formula & space group & method & bandgap calculated with G0W0 [eV] & experiment \\
\hline
zircon LuVO4 & - & G0W0 from r²SCAN & 5.13 & band gap = 3.76 eV (optical absorption) \\
InI & Cmcm & G0W0 from r²SCAN & 2.11 & - \\
LiAsSe2 & Cc & G0W0 from r²SCAN & 0.96 & band gap = 1.11 eV (powder) \\
Sr4LaO(BO3)3 & Cm & G0W0 from r²SCAN & 6.79 & - \\
GeAs2Se4 & R-3m & G0W0 from r²SCAN & 0.68 & - \\
Y3SbO7 & Cmcm & G0W0 from r²SCAN & 5.51 & - \\
anglesite (PbSO4) & Pnma & G0W0 from r²SCAN & 6.75 & - \\
Ba3SbBO3 & P6_3/mmc & G0W0 from r²SCAN & 2.98 & - \\
Ga7BN8 & Cm & G0W0 from r²SCAN & 3.73 & - \\
Bi4As2Se3 & P-3m1 & G0W0 from r²SCAN & 0.59 & - \\
zircon-type ZrSiO4 & - & G0W0 from r²SCAN & 7.30 & band gap = 6.5 eV (body-centred tetragonal, approximate experimental value) \\
1T-HfSe2 & P-3m1 & G0W0 from r²SCAN & 1.32 & band gap = 1.1 eV \\
ZnTe & - & G0W0 from r²SCAN & 2.65 & band gap = 2.28 eV (298 K) \\
BeTe & F-43m & G0W0 from r²SCAN & 3.23 & band gap = 2.8 eV (indirect) \\
CsYCdSe3 & Cmcm & G0W0 from r²SCAN & 3.74 & optical gap = 2.54 eV (for light along the 11.1 Å axis, at an unstated temperature, by optical absorption, on a single crystal) \\
Bi4GeS7 & P-3m1 & G0W0 from r²SCAN & 1.12 & - \\